First-principles data

## Ni$_3$Mo$_2$P (P6$_3$/mmc, no. 194), -2.25% (10-10) biaxial strain, out-of-plane dimension fixed
LDA results
calculated band-gap energy: 0.00 eV

## WTa (P2/m, no. 10)
revPBE results
calculated band-gap energy: 0.00 eV

## Ga$_3$AlAs$_2$Sb$_2$ (P1, no. 1), ordered, space group P1, 42% unlike pairs
LDA results
calculated band-gap energy: 0.00 eV

## TiSnSi2O8 (P3), P3 order with 88% unlike pairs
HSE06 results
calculated band-gap energy: 4.75 eV

## AgYCs$_2$F$_6$ (Fm-3m, no. 225), biaxial ε$_∥$ = +3%, (110) plane
PBE results
calculated band-gap energy: 3.29 eV

## SiGe (Pmma, no. 51), 6 GPa
PBE results
calculated band-gap energy: 0.26 eV
experiment: Si0.5Ge0.5 (alloy, amorphous): optical gap 1.45 eV (film, hydrogenated a-Si,Ge:H, about 50 at.% Ge, glow discharge, Tauc plot)

## Ti$_2$PbBaO$_6$ (P4mm, no. 99)
r2SCAN0 results
calculated band-gap energy: 4.25 eV

## GeSi$_2$N$_4$ (Imma, no. 74), under +3.38% shear between [010] and [001]
rev-vdW-DF2 results
calculated band-gap energy: 1.84 eV

## Ir2Pd (I4/mmm)
SCAN results
calculated band-gap energy: 0.00 eV

## VTa$_4$N$_5$ (P-6m2, no. 187), +1.6% (0001) biaxial strain, out-of-plane dimension fixed
WC results
calculated band-gap energy: 0.00 eV

## WMoO6 (P4/mmm), at 7.5 GPa
PBEsol results
calculated band-gap energy: 0.00 eV

## Sn$_2$NBr, 2D form, +1.6% in-plane uniaxial strain perpendicular to the shortest lattice vector
HSE06@PBE results
calculated band-gap energy: 1.10 eV

## molybdenum mononitride (P6$_3$/mmc, no. 194), biaxial ε$_∥$ = +1.6%, (0001) plane
vdW-DF-cx results
calculated band-gap energy: 0.00 eV
experiment: unstrained MoN (phase not stated): band gap 0 eV (a metal, no gap)

## HfZrCa$_2$O$_6$ (Fm-3m, no. 225), same cell size and shape as Sr$_2$ZrHfO$_6$
PBE+rVV10L results
calculated band-gap energy: 3.44 eV

## HfNb2CN2 (P3m1), +4.5% shear strain between [1-100] and [0001]
optB88-vdW results
calculated band-gap energy: 0.00 eV

## SnSiO4 (Cmmm), +4.5% shear strain between [010] and [100]
GLLB-SC results
calculated band-gap energy: 4.54 eV

## Bi$_3$Ga$_2$In (I-4m2, no. 119)
PBE results
calculated band-gap energy: 0.00 eV

## AlGa$_3$N$_4$ (P3m1, no. 156), biaxial ε$_∥$ = +1%, (10-10) plane
PBEsol results
calculated band-gap energy: 2.11 eV
experiment: AlGa3N4 (alloy, P63mc): band gap 3.95 eV (film, 106 nm, 300 K, spectroscopic ellipsometry)

## elpasolite CLLC, 4 GPa
HSE06@PBE results
calculated band-gap energy: 6.46 eV

## GaAuO$_3$ (C2/c, no. 15)
WC results
calculated band-gap energy: 1.31 eV

## Pt$_2$Ni$_2$GeSi$_3$ (Pm, no. 6), 10 GPa
PBE results
calculated band-gap energy: 0.00 eV

## Co$_2$GeSi (Pmn2$_1$, no. 31)
WC results
calculated band-gap energy: 0.00 eV

## GeSnO$_3$ (Amm2, no. 38)
HSEsol results
calculated band-gap energy: 2.21 eV

## Sn$_2$GeS$_6$, 2D form
HSE06 results
calculated band-gap energy: 2.09 eV